Compound & Space group & Case & Functional & Result & experiment \\
\hline
ScNi2Ge & P63/mmc & - & anisotropic Eliashberg theory in r2SCAN & anisotropic Eliashberg T_c (r2SCAN) 0.0 K & - \\
huebnerite MnWO4 & - & - & r2SCAN+U+rVV10, with HSE06's ε∞ & static relative permittivity 14.8 & static permittivity = 14.3 (298 K, component eps22, 5-500 kHz) \\
YMoC2 & Pnma & - & r²SCAN & theoretical density 6.66 g cm⁻³; E_hull (compound itself excluded from the hull) 30 meV/atom; cohesive energy 6.60 eV/atom; total DOS at the Fermi energy 0.33 per eV per atom & - \\
TaMnCo4 & F-43m & (211) surface & r²SCAN & specific surface energy 2.74 J/m2 & - \\
Sc2InC & P63/mmc & - & r2SCAN+rVV10 & ΔH_f -0.69 eV/atom & - \\
BaSeO4 & Pnma & (001) surface & r2SCAN+rVV10 & specific surface energy 0.53 J/m2 & - \\
HgZn2Te3 & Cc & - & Boltzmann equation in r2SCAN & ratio of coherence conductivity κ_c to total lattice thermal conductivity κ_L at 300 K (BTE with the r2SCAN functional) 5.82 %; lattice thermal conductivity anisotropy ratio κ_max/κ_min at 300 K (BTE, r2SCAN) 1.21; smallest eigenvalue of the κ_L tensor at 300 K (r2SCAN-BTE) 1.56 W m-1 K-1; r2SCAN Boltzmann-equation mean phonon linewidth relative to frequency at 300 K 2.36 %; lattice thermal conductivity (κ_xx + κ_yy + κ_zz)/3 at 300 K in r2SCAN 1.7 W m-1 K-1 & - \\
zircon-type YVO4 & - & temperature: 300 & HSE & largest principal value of the lattice thermal conductivity tensor at 300 K (HSE06, phonon BTE) 11.41 W m-1 K-1; κ_L,avg (300 K, isotopically pure, BTE, HSE06) 8.95 W m-1 K-1; four-phonon scattering fraction for heat-carrying phonons at 300 K (BTE, HSE06) 7.2 %; HSE06 BTE mean free path Λ_50 at 50% thermal conductivity accumulation at 300 K 22.0 nm; a-axis lattice thermal conductivity at 300 K (BTE, HSE06) 7.70 W m-1 K-1; HSE06 phonon thermal conductivity in the b direction at 300 K from Boltzmann transport theory 7.70 W m-1 K-1 & thermal conductivity = 8.9 W/(m K) (in the basal plane, 295 K, quasi-one-dimensional flash method) \\